DFT results

| compound | symmetry | functional | volume [Å³/atom] | observed |
|---|---|---|---|---|
| GaAl2PAs2 | P3m1 | GGA-PBEsol | 22.0 | - |
| HgS | P6_3mc | GGA-PBEsol | 25.5 | HgS (F-43m): volume 25.05 Å³/atom (diffraction) |